Simulation summary

Within DFT-r2SCAN, tetragonal SmIrSi$_3$ (I4mm) is found to have a volume of 17.4 Å³/atom.
rhombohedral TlLuSe$_2$ (R$\bar{3}$m) was studied in DD-RSH-CAM with spin-orbit coupling, where its calculated lowest direct band-to-band transition energy minus band gap in DD-RSH-CAM equals 1.11 eV.
Within DFT-r2SCAN, orthorhombic RbPbBr$_3$ (Pnma) is found to have a formation enthalpy of -1.47 eV per atom.
triclinic CuMn$_5$Ge$_2$O$_{12}$ (P1) was studied in DFT-r2SCAN (remark: the magnetic order is undecided), where its maximum magnetic moment on an individual atom equals 4.03 μB, its volume magnetization μ$_{0M}$ equals 0.00 T and its E(lowest non-FM order) − E(FM) equals -45 meV per magnetic atom.
orthorhombic Tl$_2$NiCoCl$_6$ (Pmma) was studied in r2SCAN+U, where its maximum magnetic moment on an individual atom equals 2.64 μB, its volume magnetization μ$_{0M}$ equals 0.00 T and its E(lowest non-FM order) − E(FM) equals -99 meV per magnetic atom.
Mn3In (I4/mmm) was studied in DFT-r2SCAN, where its volume equals 16.7 Å³/atom.
hexagonal NiCO$_3$ (P6$_3$22) was studied in r2SCAN+U, where its volume equals 9.3 Å³/atom. Measurements on NiCO3 (R-3c) find a volume of 8.98 Å³/atom (diffraction).
monoclinic B$_2$F$_4$ (P2$_1$/c) was studied in optB86b-vdW, where its crystal lattice energy equals 59.0 kJ/mol.
Within evGW0, cubic Rb$_2$ZrBr$_6$ (Fm$\bar{3}$m) is found to have a calculated VBM–CBM gap of 5.49 eV.
Within DFT-r2SCAN, La2Mn2Br (P63/mmc) is found to have a mass density of 5.68 g/cm3, a ΔE vs. competing phases of 15 meV atom⁻¹, a cohesive energy of 3.76 eV per atom and an electronic density of states at the Fermi level N(E$_F$) of 0.66 per eV per atom.
Within r2SCAN+rVV10, orthorhombic RbTe$_6$ (Cmmm) is found to have a magnetic moment per atom of 0.00 μB per atom.
Within HSE06 with spin-orbit coupling, orthorhombic TlCaBr$_3$ (Pnma) is found to have a direct–fundamental bandgap difference ΔE$_g$ in HSE06 with SOC of 0.02 eV.
tetragonal LiScSe$_2$ (P4$_2$/mmc) was studied in DFT-HSE06, where its calculated VBM–CBM gap equals 1.64 eV.
Within DFT-r2SCAN, orthorhombic VPt$_2$ (Cmcm) is found to have a maximum magnetic moment on an individual atom of 1.08 μB, a volume magnetization μ$_{0M}$ of 0.00 T, an abs(P(E$_F$)) of 0.0 % and an E(lowest non-FM order) − E(FM) of -46 meV per magnetic atom.
AgCu2O4 (Pnnm) was studied in DFT-PBE, where its formation enthalpy equals -0.31 eV per atom.
Within r2SCAN+rVV10, monoclinic CdMnI$_4$ (Cm) (remark: the magnetic order is undecided) is found to have a magnetic moment per atom of 0.28 μB per atom.
CdCl2-type NiCl$_2$ (R$\bar{3}$m) (double counting: following, kelvin: 600) was studied in PBEsol+DMFT at 600 K, paramagnetic, where its PM-phase electronic gap within DMFT equals 4.9 eV, its largest long-lived local moment along one axis in paramagnetic DMFT equals 1.9 μB and its largest instantaneous local magnetic moment along one axis from DMFT equals 1.91 μB. Measurements on NiCl2 (R-3m) find a band gap of 4.7 eV (single crystal, 100 K, photoconductivity).
Within r2SCAN+U, orthorhombic RbPdCrF$_6$ (Pnma) is found to have a maximum magnetic moment on an individual atom of 2.38 μB, a volume magnetization μ$_{0M}$ of 0.09 T and an E(lowest non-FM order) − E(FM) of -33 meV per magnetic atom.
Within r2SCAN+rVV10, orthorhombic Rb$_2$NaGaP$_2$ (Ibam) is found to have a formation enthalpy of -0.60 eV per atom.
Within DFT-r2SCAN, monoclinic K$_3$La(AsO$_4$)$_2$ (P2$_1$) is found to have a volume of 15.9 Å³/atom.
triclinic LiFe(PO$_4$)(OH) (P$\bar{1}$) was studied in r2SCAN+rVV10, where its maximum magnetic moment on an individual atom equals 3.98 μB, its volume magnetization μ$_{0M}$ equals 0.00 T and its E(lowest non-FM order) − E(FM) equals -78 meV per magnetic atom.
rhombohedral NiCoO$_3$ (R$\bar{3}$) was studied in G₀W₀@HSE06, where its smallest same-spin direct gap from G0W0 on top of HSE06 equals 2.12 eV, its CBM spin splitting ΔE$_{CBM}$ (G₀W₀/HSE06) equals 0.44 eV, its E$_g$ (G0W0/HSE06) equals 1.60 eV and its splitting between majority- and minority-spin valence band edges in HSE06-based G0W0 equals 0.38 eV.
tetragonal Sc$_2$NiSi$_6$ (I4/mmm) was studied in DFT-r2SCAN, where its formation enthalpy equals -0.24 eV per atom.
Within DFT-r2SCAN, orthorhombic TiNiIn$_2$ (Cmcm) is found to have a modulus of rigidity of 37 GPa and a modulus of elasticity in tension of 100 GPa.
tetragonal RbFeSe$_2$ (I$\bar{4}$m2) was studied in r2SCAN+rVV10, where its maximum magnetic moment on an individual atom equals 3.47 μB, its volume magnetization μ$_{0M}$ equals 0.00 T and its E(lowest non-FM order) − E(FM) equals -425 meV per magnetic atom. Measurements on RbFeSe2 (C2/c) find an ordered moment of 2.66 μB (for Fe, moment perpendicular to chain).
orthorhombic La$_2$TiSeS$_4$ (Pmc2$_1$) was studied in DFT-HSE06, where its calculated direct gap E$_g$^dir equals 0.45 eV.
Within r2SCAN+rVV10, rhombohedral double perovskite La$_2$NiMnO$_6$ is found to have a volume of 11.4 Å³/atom.
Within r2SCAN+rVV10, cubic Cs$_2$TcBr$_6$ (Fm$\bar{3}$m) is found to have a volume of 33.3 Å³/atom.
Within DFT-r2SCAN, orthorhombic KFeTi$_2$O$_6$ (Amm2) is found to have a volume of 13.3 Å³/atom.
Within r2SCAN+U, monoclinic RaFeF$_5$ (P2$_1$) is found to have a magnetic moment per atom of 0.00 μB per atom.
trigonal Li$_6$AsF$_3$ (P$\bar{3}$) was studied in DFT-r2SCAN, where its formation enthalpy equals -2.11 eV per atom.
Within DFT-r2SCAN, tetragonal LaMnSnO (P4/nmm) is found to have a volume of 22.0 Å³/atom.